Computed values

When Re3Si4 (I4/mmm, no. 139) is calculated with DFT-PBEsol, the bulk modulus K is 270 GPa.
We ran DFT-PBEsol on CuPd2Ca2 (Immm, no. 71) and found that its bulk modulus K is 75 GPa.
When Mo3Nb2Ta (P4/mmm, no. 123) is calculated with DFT-PBEsol, the bulk modulus K is 238 GPa.
When GaInSrSe4 (I222, no. 23) is calculated with MACE-MPA-0 (machine-learned potential), the bulk modulus K is 28 GPa.
We ran DFT-PBEsol on Lu3As2Bi (P-3m1) and found that its bulk modulus K is 78 GPa.
When SrBaRbO6I (R3, no. 146) is calculated with MACE-MPA-0 (machine-learned potential), the bulk modulus K is 45 GPa.
We ran DFT-PBEsol on VTaSi2As2 (P4mm, no. 99) and found that its bulk modulus K is 167 GPa.
We ran DFT-PBEsol on ordered Ga0.5Al0.5P0.5Sb0.5 (I2_12_12_1, no. 24) and found that its bulk modulus K is 66 GPa.
When Ag2CdSnSe4 (I-42m) is calculated with DFT-PBEsol, the bulk modulus K is 54 GPa.
We ran PET-MAD-S 1.6 (machine-learned potential) on Cs4CuAg3Po4 (I-42m) and found that its bulk modulus K is 20 GPa.
We ran DFT-PBEsol on Ca2SeH2 (P-3m1, no. 164) and found that its bulk modulus K is 48 GPa.
When VReB2 (Amm2, no. 38) is calculated with PET-OMat-S (machine-learned potential), the bulk modulus K is 295 GPa.
When Cd4Mg2SeSTe4 (Cm, no. 8) is calculated with DFT-PBEsol, the bulk modulus K is 42 GPa.
We ran r²SCAN+D3(BJ) on HfTiSe3Te (P3m1) and found that its bulk modulus K is 33 GPa.
When La3Sb2Te (P-3m1, no. 164) is calculated with DFT-r2SCAN, the bulk modulus K is 56 GPa.
We ran DFT-PBEsol on Ga2AlAg3Sc3Li3 (Imm2, no. 44) and found that its bulk modulus K is 83 GPa.
We ran MACE-MPA-0 (machine-learned potential) on IrCuAl2 (P63mc) and found that its bulk modulus K is 148 GPa.
When Sc3PtIn2 (P4/mmm) is calculated with DFT-PBEsol, the bulk modulus K is 80 GPa.
We ran PET-OMAD-S (machine-learned potential) on Al2GaZnCd (I4mm, no. 107) and found that its bulk modulus K is 64 GPa.
When ZrTaSn2S8 (C2/m) is calculated with DFT-PBEsol, the bulk modulus K is 37 GPa.
We ran PET-MAD-S 1.6 (machine-learned potential) on ordered Mg0.25Cd0.25Hg0.5Te (Pm, no. 6) and found that its bulk modulus K is 39 GPa.
We ran PET-OMAD-S (machine-learned potential) on β-Ga2Se3 (Cc) and found that its bulk modulus K is 31 GPa. In the lab, it shows a bulk modulus of 51 GPa (powder, high-pressure X-ray diffraction).
When Nb5Mn (Cmmm) is calculated with DFT-PBEsol, the bulk modulus K is 195 GPa.
We ran MACE-MPA-0 (machine-learned potential) on Mg2CaK2Te4 (C2/m, no. 12) and found that its bulk modulus K is 18 GPa.
We ran DFT-PBEsol on MgSrPO4F (C2/c, no. 15) and found that its bulk modulus K is 94 GPa.
When MgRh2Al (P4/mmm) is calculated with HISS, the bulk modulus K is 170 GPa.
When ordered EuGa0.5Al0.5 (R3m, no. 160) is calculated with r²SCAN+D3(BJ) (remark: doubtful: it relaxed to a cell whose proportions differ from the given one's by over 8%), the bulk modulus K is 28 GPa.
We ran PET-OMAD-S (machine-learned potential) on CaYPtGa (Amm2) and found that its bulk modulus K is 65 GPa.
We ran DFT-PBEsol on Al3PO7 (R3m, no. 160) and found that its bulk modulus K is 178 GPa.
We ran DFT-PBEsol on InHf2 (P6_3/mmc, no. 194) and found that its bulk modulus K is 116 GPa.
When Ag2V3 (I4/mmm, no. 139) is calculated with DFT-HSE06, the bulk modulus K is 128 GPa.
We ran DFT-PBEsol on BeMgCd2Te4 (Cm) and found that its bulk modulus K is 43 GPa.